Computed values

Calculations on γ-GaSe [R3m] with B3LYP yield a computed widest band gap in the vicinity of the Fermi level of 2.086 eV and a computed electronic gap between occupied and empty levels of 2.086 eV. In the lab, it shows a band gap of 2.0 eV.
With DFT (r2SCAN), we obtain for triclinic Hf$_{2}$ZrTiSe$_{8}$ [P1] a computed widest band gap in the vicinity of the Fermi level of 0.304 eV and a computed electronic gap between occupied and empty levels of 0.304 eV.
With DFT (PBEsol), we obtain for the Ru$_{Fe}$ defect in tetragonal Zr$_{2}$FePtSb$_{2}$ [I$\bar{4}$2d] (1/4 substitution) a computed widest band gap in the vicinity of the Fermi level of 1.027 eV and a computed electronic gap between occupied and empty levels of 1.027 eV.
With hybrid DFT (HSE06), we obtain for RbAuI4O12 [C2] a computed widest band gap in the vicinity of the Fermi level of 3.712 eV and a computed electronic gap between occupied and empty levels of 3.712 eV. Experiment gives RbAuI4O12 (C2) a band gap of 2.5 eV.
Calculations on O substituting for S (site 1 of 2) in BaSr2S3 [Immm] (1 in 15) with hybrid DFT (HSE06) yield a computed widest band gap in the vicinity of the Fermi level of 3.270 eV and a computed electronic gap between occupied and empty levels of 3.270 eV.
With hybrid DFT (HSE06), we obtain for S substituting for O (next to 6 Sr) in BaSr3O4 [Pm-3m] (1 in 16) a computed widest band gap in the vicinity of the Fermi level of 3.881 eV and a computed electronic gap between occupied and empty levels of 3.881 eV.
With hybrid DFT (HSE06), we obtain for the Re$_{Hg}$ defect in zinc-blende mercury sulfide (1/16 substitution) a computed widest band gap in the vicinity of the Fermi level of 0.671 eV and a computed electronic gap between occupied and empty levels of 0.000 eV. When HgS (F-43m) is measured, the optical gap is 0.54 eV (film, absorption edge from transmission and reflection).
Calculations on monoclinic Li$_{2}$CaThTe$_{4}$ [P2/m] with DFT (r2SCAN) yield a computed widest band gap in the vicinity of the Fermi level of 1.406 eV and a computed electronic gap between occupied and empty levels of 1.406 eV.
Calculations on Rh substituting for Si in orthorhombic SiS2 [Ibam] (10% Rh) with r²SCAN+rVV10 yield a computed widest band gap in the vicinity of the Fermi level of 1.125 eV and a computed electronic gap between occupied and empty levels of 0.646 eV.
Calculations on triclinic Pb$_{7}$SnSe$_{8}$ [P$\bar{1}$] with AM05 yield a computed widest band gap in the vicinity of the Fermi level of 0.286 eV and a computed electronic gap between occupied and empty levels of 0.286 eV.
With r²SCAN0, we obtain for the neutral Sn$_{Ge}$ defect (site 14 of 15) in monoclinic ordered Sn$_{0.0625}$Ge$_{0.9375}$ [Cm] (48 atoms per supercell) a computed widest band gap in the vicinity of the Fermi level of 0.885 eV and a computed electronic gap between occupied and empty levels of 0.885 eV.
With DFT (PBEsol), we obtain for trigonal ZnHfN$_{2}$ [P3m1] a computed widest band gap in the vicinity of the Fermi level of 2.180 eV and a computed electronic gap between occupied and empty levels of 2.180 eV.